Computed values

Within DFT-r2SCAN, the Ti2Ta2Zn (001) surface (Fmmm) (11.0 Å film) is found to have a workfunction of 4.98 eV.

A neutral Pt antisite on the Al site (PtAl) in CaPtAl (Pbcm) (24-atom cell) was studied in DFT-r2SCAN (remark: doubtful: the result may have an error that comes from the set-up or the analysis), where its average outward breathing displacement of the defect's nearest neighbours equals 0.030 Å.

Ga4TeSeS2 (Pm) was studied in PET-OMat-S+D3(BJ) (machine-learned potential), where its Hill-averaged shear modulus GH equals 19.10 GPa, its Hill-averaged Young's modulus equals 47.34 GPa and its ν_VRH equals 0.239.

Within DFT-r2SCAN, Au substituting for Fe (next to 8 Fe) in Fe3Al (Fm-3m) (1 in 24) (remark: doubtful) is found to have a net spin magnetic moment per cell of 57.39 μ_B.

CuAg3Cd2Sn2Se8 (C2) was studied in DFT-PBEsol, where its D_calc equals 5.825 g/cm^3, its average nearest-neighbour interatomic distance equals 2.526 Å, its cell parameter a equals 8.434 Å, its cell length b equals 11.87 Å, its c lattice constant equals 8.435 Å and its ∠(a, c) of the conventional cell equals 90.01 deg.

Within HISS, TiCoGe (P31m) is found to have an electronic density of states near the Fermi level (within about 0.4 eV) of 0.270 states/eV per atom, a spin polarisation in the vicinity of the Fermi level of 32.01 % and a maximum site-projected spin moment of 1.662 μ_B.

Within DFT-PBEsol, the (001) surface of CaPtP (P213) (9.3 Å film) is found to have a workfunction of 3.97 eV.

the AgBiOSe (101) surface (P4/nmm) (3.7 Å film) was studied in HSEsol+SOC, where its calculated band gap equals 1.49 eV. In experiments on bulk AgBiOSe (P4/nmm), the band gap is 0.95 eV (powder, diffuse reflectance).